How well do first-principles methods describe C6H6N2O4 (Pc)?

Volume. Calculations give 8.82 Å³/atom with r2SCAN+rVV10. Experiment gives 9.41 Å³/atom (298 K, diffraction).